Within r2SCAN+D3(BJ), beryllium mercury zinc selenide (Be₂HgZnSe₄) (Cm) is found to have a relative permittivity εr (electronic contribution, averaged over directions) of 6.854 and a direction-averaged n(0) of 2.618.
Cs₂CuBrCl₆ (I4/mmm) was studied in SG4 (remark: doubtful), where its relative permittivity εr (electronic contribution, averaged over directions) equals 7.557 and its direction-averaged n(0) equals 2.749.
SnGeSi₄N₈ (Pm) was studied in GGA-PBEsol, where its relative permittivity εr (electronic contribution, averaged over directions) equals 4.742 and its direction-averaged n(0) equals 2.178.
Within GGA-PBEsol, Sc₂VAsO₈ (I4̄m2) is found to have a relative permittivity εr (electronic contribution, averaged over directions) of 4.657, a direction-averaged n(0) of 2.158 and a linear birefringence (e-ray index minus o-ray index) of 0.211.
Within AK13, CaB2SnO6 (R-3) is found to have a relative permittivity εr (electronic contribution, averaged over directions) of 2.925, a direction-averaged n(0) of 1.710 and a linear birefringence (e-ray index minus o-ray index) of -0.136. In experiments on it, the refractive index is 1.66 (at 589 nm, along c, mineral optical data) and the size of the birefringence is 0.118 (nordenskioldine).
rubidium indium bismuth iodide (Rb₂InBiI₆) (R3) was studied in GGA-PBEsol (remark: doubtful), where its relative permittivity εr (electronic contribution, averaged over directions) equals 7.375 and its direction-averaged n(0) equals 2.716.
BaTiAsPO8 (P3) was studied in EV93, where its relative permittivity εr (electronic contribution, averaged over directions) equals 3.671, its direction-averaged n(0) equals 1.916 and its linear birefringence (e-ray index minus o-ray index) equals -0.070.
Y₂C₃N₆ (C2/m) was studied in r²SCAN, where its relative permittivity εr (electronic contribution, averaged over directions) equals 4.204 and its direction-averaged n(0) equals 2.050.
Li₈TeS₃ (Pm3̄m) was studied in GGA-PBEsol, where its relative permittivity εr (electronic contribution, averaged over directions) equals 4.299, its direction-averaged n(0) equals 2.073 and its linear birefringence (e-ray index minus o-ray index) equals 0.000.
silver hafnium fluoride (Ag₃HfF₇) (Cm) was studied in r²SCAN, where its relative permittivity εr (electronic contribution, averaged over directions) equals 2.912 and its direction-averaged n(0) equals 1.706.
lead zinc telluride (PbZnTe₂) (R3m) was studied in N12 (remark: doubtful), where its relative permittivity εr (electronic contribution, averaged over directions) equals 9.854 and its direction-averaged n(0) equals 3.139.
Within GGA-PBEsol, CsRbK2Pt2Te4 (C2) (remark: doubtful) is found to have a relative permittivity εr (electronic contribution, averaged over directions) of 7.178 and a direction-averaged n(0) of 2.679.